Simulation summary

As measured, GaSe (P63/mmc) has a volume of 24.13 Å³/atom (diffraction). Calculations on gallium(II) selenide (space group Cm) with LDA yield a volume of 23 Å³ per atom.
Calculations on lithium silver scandium selenide (LiAgSc2Se4) (space group I-4) with PET-OMAD-S (machine-learned potential) yield a volume of 26 Å³ per atom.
Calculations on Ba5Mg intermetallic (space group C2/m) with HSE (remark: doubtful: it includes the strain energy of another functional's geometry) yield a formation energy of 0.0 eV per atom.
With HSE, we obtain for the (100) surface of Pd3InSn (space group C2/m) (19.4 Å film) a computed band gap of 0.0 eV.
Calculations on RhPd8 (space group I4/mmm) with HSEsol yield a computed band gap of 0.0 eV.
With HSE, we obtain for Cd3Se2Te (0 1 0) (space group Cc) (11.4 Å slab) a surface energy of 0.2 J/m².
With PET-OMAD-S (machine-learned potential), we obtain for Pb3Sn3S2Se4 (space group P-3m1) a lowest optical phonon at the zone centre (negative if imaginary) of 28.65 cm⁻¹.
With r²SCAN, we obtain for a Pd-on-P substitution (site 1 of 4) in monoclinic zinc diphosphide (substituted fraction x = 1/32) a lattice constant a of 8.814 Å, a lattice constant b of 7.318 Å, a lattice constant c of 7.493 Å, a mean distance from the doped site to its 4 nearest neighbours of 2.394 Å and a change in volume per atom of 0.274 %.